Computed values

Q: What does GFN1-xTB (tight binding) give for arsenic incorporated on the sulfur sublattice (As_S) (site 3 of 4) in MoS8VW2 (#44) (1 in 16)?
A: The density of states within about 0.4 eV of the Fermi energy is 0.610 states/eV per atom.

Q: What does GGA-PBEsol give for a neutral magnesium monovacancy (VMg) in MgO4SiZn (#26) (28-atom cell, from the pure elements) (remark: doubtful)?
A: The defect formation enthalpy ΔHf is 7.00 eV.

Q: What does GGA-PBEsol give for the (11-20) surface plane of ilmenite-type CaO3Sn (11.0 Å film)?
A: The EA is 4.02 eV.

Q: What does HSE06 give for Mo2WMn6Si3 (C2/m)?
A: The calculated band gap is 0.00 eV.

Q: What does r²SCAN give for AuNi2Zn (#59)?
A: The volume is 12.8 Å³ per atom.

Task: estimate the r²SCAN result for a neutral Ti-on-Ru antisite (next to 8 Ru and 4 Ti) in TiNbRu6 (P4/mmm) (32-atom cell, from the pure elements).
Answer: defect formation enthalpy ΔHf -0.75 eV

Q: What does HSE06 give for TiCuAl (P-6m2)?
A: The density of states within about 0.2 eV of the Fermi energy is 0.496 states/eV per atom and the ⟨vF⟩ is 4.239 10⁵ m/s.

Q: What does GGA-PBEsol give for the (11-20) surface plane of O6SbSr2Y (#148) (5.9 Å film)?
A: The EA is 3.11 eV.

Q: What does HSE06 give for Na5AuBr3Cl (Cm)?
A: The formation energy per atom is -1.43 eV atom⁻¹.

Task: estimate the optPBE-vdW result for gallium incorporated on the germanium sublattice (GaGe) (next to 6 Hf and 3 Pd) in GeHfPd (#157) (1 in 9) (remark: doubtful: it includes the strain energy of another functional's geometry).
Answer: substitution energy 0.43 eV

Q: What does HSE06 give for the (110) surface plane of N2OTaY (#26) (9.4 Å film)?
A: The mean nearest-neighbour distance is 2.005 Å, the slab thickness d between the centres of the outermost atoms is 10.05 Å and the minimum interatomic distance is 1.862 Å.

Task: estimate the GGA-PBEsol result for the (010) surface plane of FeGeTa (#62) (5.7 Å film).
Answer: work function Φ 4.54 eV

Task: estimate the HSE06 result for a neutral titanium monovacancy (VTi) (13-fold site) in HfNTi4 (#2) (36-atom cell).
Answer: density of states within about 0.4 eV of the Fermi energy 0.562 states/eV per atom

Q: What does GGA-PBEsol give for a neutral gallium monovacancy (VGa) in ordered In0.5Ga0.5S0.5Se0.5 (#31) (32-atom cell)?
A: The average nearest-neighbor outward relaxation at the defect site is -0.002 Å and the maximum host-atom displacement is 0.400 Å.

Task: estimate the r²SCAN result for Sr substituting for Sc in Sc4C3 (I-43d) (1 in 16).
Answer: substitution energy 3.64 eV

Task: estimate the HSEsol result for F6HgKLi (#149) (remark: doubtful: the average over energy may be far from the value at the Fermi level itself, and can even change the other way).
Answer: density of states within about 0.4 eV of the Fermi energy 0.567 states/eV per atom

Q: What does rMS-RPBEl give for Al2CuMgPd2Y3 (#38)?
A: The density of states within about 0.4 eV of the Fermi energy is 0.620 states/eV per atom.

Task: estimate the LDA result for Cr2Se3 (#163).
Answer: density of states within about 0.4 eV of the Fermi energy 0.379 states/eV per atom and largest atomic spin magnetic moment 3.304 μB
When Cr2Se3 (R-3) is measured, the ordered moment is 2.6 μB (for Cr, 6.5 K, quoted from the magnetic structure study of Adachi et al.).

Q: What does HSEsol give for the (110) surface plane of Ca3H2Pb (#63) (13.9 Å film)?
A: The ionization energy is 3.10 eV.

Q: What does r²SCAN+SOC give for Ir8V (#139) (remark: doubtful: it includes the strain energy of another functional's geometry)?
A: The formation energy per atom is -0.22 eV atom⁻¹.

Task: estimate the r²SCAN+rVV10 result for a neutral interstitial nitrogen atom (N_i) in AsMnORh (#129) (32-atom cell).
Answer: density of states within about 0.4 eV of the Fermi energy 0.209 states/eV per atom, spin polarisation in the vicinity of the Fermi level 4.38 %, total magnetic moment per cell 2.144 μB and largest atomic spin magnetic moment 4.104 μB

Q: What does MACE-MPA-0 (machine-learned potential) give for Ga4Ir3Pt (#123)?
A: The formation energy per atom is -0.42 eV atom⁻¹.

Task: estimate the HSE06 result for the (100) surface plane of H4PdRb2 (#136) (8.7 Å film).
Answer: calculated band gap 4.00 eV

Task: estimate the r²SCAN result for In substituting for Sn in orthorhombic SrSnO3 (Pnma) (12.5% In).
Answer: cell length a 5.751 Å, unit cell dimension b 8.116 Å, unit cell dimension c 5.744 Å, mean dopant-site bond length (CN = 6) 2.135 Å and relative change in volume per atom 1.124 %